First-principles data

rhombohedral Sn2Cd3S2Te3 (space group R3m), in the Mg3Sn2S2Te3 lattice by r²SCAN → near-Fermi-level density of states (DOS, window half-width ≈ 0.2 eV) 0.170 states/eV per atom
monoclinic C4H7BrINTe2 (space group Cc) by HSE06 → calculated minimum direct band gap 2.775 eV, hole conductivity effective mass (directional harmonic mean) 2.330 mₑ
tetragonal Al3Mn2Ir (space group P4/mmm) by r²SCAN (remark: doubtful: it relaxed to a cell whose proportions differ from the given one's by over 8%) → E_f -0.55 eV atom⁻¹
trigonal AlAu6La2 (space group P-3m1) by r2SCAN+rVV10+SOC (remark: doubtful: it includes the strain energy of another functional's geometry) → E_f -0.71 eV atom⁻¹
Mg2RuH6 (space group Fm-3m), -2% uniaxial strain along [111] by r²SCAN → energy difference ΔE with respect to the unstrained lattice 1.513 meV atom⁻¹, stress along the uniaxial loading direction (positive for tension) -2.861 GPa
rhombohedral CdPb4Se3Te2 (space group R-3m) by PET-OMat-S (machine-learned potential) → C44 20.97 GPa, ν_H 0.358, v_L (polycrystal) 2.861 km s⁻¹, speed of sound (shear waves, polycrystal) 1.344 km s⁻¹, elastic-constant Debye temperature T_D 143.9 K
orthorhombic CoTaTi2 (space group Ama2) by MGGAC → near-Fermi-level density of states (DOS, window half-width ≈ 0.2 eV) 1.095 states/eV per atom
tetragonal Al3Co4Si (space group P4/mmm), at 10 gigapascals by GGA-PBEsol → magnetic moment 0.12 μB/atom
monoclinic CuH3NBr (space group P2_1) by OFR2 → calculated band gap 1.40 eV
hexagonal CdZnFr2As2 (space group P-6m2), (0001)-plane biaxial strain: +0.5% by HSEsol+SOC → cell volume per atom 33.1 Å3/atom
monoclinic Zn4Mg3Te7 (space group Cm) by GGA-PBEsol → speed of sound (shear waves, polycrystal) 1.882 km s⁻¹, elastic-constant Debye temperature T_D 201.8 K
monoclinic C8H10P2 (space group P2_1/c), at 4 gigapascals by rVV10 → m_e* 1.66 mₑ
trigonal Al6Ag2CoRu (space group P3m1) by SevenNet-0 (machine-learned potential) → C44 30.85 GPa, ν_H 0.372, v_L (polycrystal) 5.521 km s⁻¹, speed of sound (shear waves, polycrystal) 2.490 km s⁻¹, elastic-constant Debye temperature T_D 331.0 K
monoclinic Zn2Cd3Te4Se (space group Cm), at 1.5 gigapascals by r²SCAN → cell volume per atom 30.1 Å3/atom
trigonal silicon diselenide (space group P-3m1) by r2SCAN+D3(BJ) → cell volume per atom 21.5 Å3/atom; vs measured: SiSe2 (Ibam): volume = 28.25 Å³/atom (diffraction)
cubic TiMg6O8 (space group Fm-3m), -1% uniaxial deformation along [001] by PET-OMAD-S (machine-learned potential) → lowest zone-center optical phonon frequency (negative if imaginary) 192.9 cm^-1
monoclinic BiSbTe2O7 (space group C2/m) by MACE-MPA-0 (machine-learned potential) → E_f -1.31 eV atom⁻¹
monoclinic PtV5 (space group C2/m) by r²SCAN → bulk modulus B_0 222 GPa
rhombohedral Zn2Hg2MgTe5 (space group R3m), R3m chemical order, 21% hetero-pairs by GGA-PBEsol → cell volume per atom 31.7 Å3/atom
ZnCdGe2P2As2 (space group C2), +4.5% shear strain between [010] and [100] by B1WC → calculated band gap 1.08 eV
half-Heusler InLiGe by GGA-PBEsol → volumetric mass density 5.190 g/cm^3, mean NN distance 2.723 angstrom, unit cell dimension a 6.289 angstrom, ⟨d_NN⟩ (Ge site, 8-fold coordination) 2.723 angstrom; vs measured: a = 6.304 Å (MgAgAs type)
IrCo2Ni2 (space group C2/m) by vdW-DF2 → calculated band gap 0.00 eV
tetragonal CuAuSrGe2 (space group I-4m2) by vdW-DF-cx → near-Fermi-level density of states (DOS, window half-width ≈ 0.2 eV) 0.317 states/eV per atom
rhombohedral Hg2Mg3SeTe4 (space group R3m) by SevenNet-0 (machine-learned potential) (remark: without LO-TO splitting) → top zone-centre optical mode 253 cm^-1